First-principles data

Formula	Symmetry	System	Method	Remark	E_vac − EF [eV]	measured
PdTe2	Pa-3	(001) surface, 16.9 Å film	DFT (r2SCAN)	doubtful: the k-mesh, or the interpolation on it, may be too coarse	4.80	-
Nb1 Se1 Te1	P6₃mc, #186	isolated sheet, 1 layer	PBE+rVV10L	doubtful	5.02	-
Pd1 S2 Se4 Ta2	C2/m, #12	isolated sheet, 1 layer	vdW-DF-C09	-	5.44	-
Ni1 Pd1	R3̄m, #166	(101̄0) facet, 5.4 Å film	DFT (PBEsol)	-	4.91	-
Al2 Si2 Y1	P3̄m1, #164	(112̄0) facet, 10.4 Å film	DFT (PBEsol)	-	4.03	-
face-centered cubic palladium	-	(111) facet, 11.2 Å film	optB86b-vdW	-	5.46	work function 5.55 eV ((111) face)
Hf2ZrC3	Immm	(001) surface, 19.5 Å film	DFT (LDA)	-	3.88	-
Hf1 Se4 Ta1	-	chlorine replacing selenium (next to 1 Hf and 2 Ta) in a sheet, under -3% of biaxial strain in its plane, 12.5% Cl	DFT (PBEsol)	doubtful	5.02	-
Mo1 N1 Ti1	I4̄m2, #119	(100) facet, 4.2 Å film	DFT (PBE)	-	3.71	-
S2 Se2 Sn1 Ti1	-	isolated sheet	DFT (PBE)	doubtful	5.97	-
Sr2CuO2I2	-	La substituting for Sr in a sheet, 25% La	DFT (r2SCAN)	-	4.57	-
Nb1 Si2 Ti1	Immm, #71	(100) facet, 5.4 Å film	PW91	-	3.84	-
Mo1 Se1 Te1	R3m, #160	isolated sheet, 4 layers	DFT (LDA)	doubtful	5.68	-
ordered Ba₀.₅Ca₀.₅Si₂	C222₁, #20	(110) facet, 13.0 Å film	DFT (PBEsol)	-	2.76	-
Co2 Si2 Zr1	I4/mmm, #139	(100) facet, 7.4 Å film	DFT (LDA)	-	4.79	-
Al1 Au1	-	(001)-oriented slab, about 12 Å thick, with Sn for the outermost Al	DFT (PBEsol)	-	4.32	-
PdAu	-	(11-20) film, about 8 Å thick ({110} on the underlying cubic axes)	DFT (LDA)	-	5.53	-
titanium monoaluminide (TiAl)	P4/nmm, #129	(100) facet, 5.6 Å film	DFT (LDA)	-	3.82	-
Ag1 Co1	P4/nmm, #129	(110) facet, 5.8 Å film	DFT (PBE)	-	4.33	-
Al2 Li3	R3̄m, #166	(0001) facet, 14.0 Å film	rev-vdW-DF2	-	4.32	-
YMnAl	P4/nmm	(100) surface, 4.2 Å film	DFT (PBEsol)	doubtful	3.57	-
B20 osmium monosilicide	-	(001) facet, 7.1 Å film	DFT (r2SCAN)	-	4.89	-
Ag1 Au1 S1 Se1	R3m, #160	(112̄0) facet, 4.0 Å film	rSCAN	-	5.87	-
Ir1 Ni1 Pd2 Si2	P3m1, #156	(112̄0) facet, 4.0 Å film	DFT (PBEsol)	-	4.87	-